Compound  Space group  Case  experimental value  Functional  Volume per atom [Å³ per atom]
argutite (germanium(IV) oxide)  -  pressure: 15 GPa  GeO2 (P42/mnm) at ambient pressure: volume = 9.20 Å³/atom (diffraction)  DFT-PBEsol  8.9
ordered InP0.5As0.5  P3m1  -  -  GFN1-xTB (tight binding)  27.2